ZnSnO₂ [P4mm]
functional: r2SCAN+D3(BJ)
me*: 0.53 mₑ

Sn₂Ge₅Si [Pm]
functional: GFN1-xTB (tight binding)
atomic volume: 25 Å3/atom

Nb3W3Al2 [Pmm2]
functional: r²SCAN
ρ: 11.27 g/cm3
mean nearest-neighbour (NN) spacing: 2.591 Å
lattice constant a: 5.019 Å
b-axis length: 5.110 Å
cell parameter along the c axis: 5.079 Å
average W-site bond length (14 nearest neighbors): 2.942 Å

SiGe [Imm2], (100) plane strained biaxially by -2.25%
functional: PET-OMAD-S (machine-learned potential)
remark: without LO-TO splitting
highest-frequency Γ mode without LO–TO splitting: 499 1/cm
expt.: Si0.5Ge0.5 (diamond-type random alloy, Fd-3m): highest zone-centre phonon = 490 cm⁻¹ (film, 300 K, Raman scattering)

CaHfNi2C2 [P-4m2], -2% biaxial strain in the (001) plane
functional: PBE
atomic volume: 14 Å3/atom

Sb₂GaP₂As [P3m1]
functional: r²SCAN
remark: doubtful: it includes the strain energy of another functional's geometry
E_form: 0.1 eV/atom

PbSnSeTe [R3m], at 3 GPa
functional: GW (G0W0@PBE)
remark: doubtful: the step to a band edge, which was taken from another method's bands, may not hold here
computed band gap: 0.0 eV

B2 InRh
functional: PET-MAD-S 1.6 (machine-learned potential)
bulk modulus: 141 GPa

VNbO₄ [Cmmm], uniaxial strain ε = +1% along [010]
functional: PBE
computed band gap: 0.0 eV

GaAlSe₃ [R3̄c]
functional: MACE-MPA-0 (machine-learned potential)
E_form: -0.5 eV/atom

BaCuGaP2 [I-4m2]
functional: PBE
remark: doubtful
near-Fermi-level density of states (DOS, window half-width ≈ 0.2 eV): 0.104 states/eV per atom

ZrTaN2 [P-3m1]
functional: PBEsol
bulk modulus: 290 GPa

CdBeSeTe [P3m1]
functional: PBEsol
atomic volume: 25 Å3/atom

AlCu [P6̄m2], (0001) plane strained biaxially by +0.8%
functional: SevenNet-l3i5 (machine-learned potential)
remark: without LO-TO splitting
highest-frequency Γ mode without LO–TO splitting: 299 1/cm

Ga4InAs5 [R3m]
functional: PBE
computed band gap: 0.0 eV
expt.: Ga0.8In0.2As (alloy, F-43m): band gap = 1.13 eV (film, 300 K, direct, epitaxial single crystal on (100) GaAs, n = 1e17 to 1e18 cm-3, electroreflectance)

antifluorite sodium monosulfide, +1% (001) biaxial strain, out-of-plane dimension fixed
functional: GW (G0W0@PBE)
computed band gap: 4.1 eV